ordered LaP0.8As0.2, (001) surface slab, about 11 Å thick ({110} on the underlying cubic axes) / vdW-DF-cx+U / density of states within about 0.2 eV of the Fermi level: 0.353 states/eV per atom
CoPt2Ni in P4/mmm, (110) surface, 5.7 Å film / MVS / density of states within about 0.2 eV of the Fermi level: 1.298 states/eV per atom / spin polarisation near the Fermi level: -81.15 % / largest spin moment on one atom: 2.310 μB
MgAg2Cu in I-4m2, (100) surface, 3.9 Å film / PBEsol / density of states within about 0.2 eV of the Fermi level: 0.392 states/eV per atom
BaCaZnIn in F-43m, (110) facet, 13.9 Å film / BEEF-vdW (remark: doubtful) / density of states within about 0.2 eV of the Fermi level: 0.938 states/eV per atom
ErTiGe in P4/nmm / WC / density of states within about 0.2 eV of the Fermi level: 6.140 states/eV per atom / spin polarisation near the Fermi level: -85.22 % / largest spin moment on one atom: 2.507 μB; vs experimental value: ordered moment = 8.6 μB (for Er, give or take 0.2, at 2 K, by neutron diffraction, on a powder)
SnGe3 in R-3, (11-20) surface, 10.3 Å film / LDA / density of states within about 0.2 eV of the Fermi level: 0.363 states/eV per atom
BaYZn2Ge2, (11-20) surface slab, about 8 Å thick (on the ordered crystal's own axes), with Li for the outermost Zn / HSE06 / density of states within about 0.2 eV of the Fermi level: 0.199 states/eV per atom
CaMg2Ir in Cmcm, (110) facet, 11.7 Å film / PBEsol (remark: doubtful) / density of states within about 0.2 eV of the Fermi level: 0.528 states/eV per atom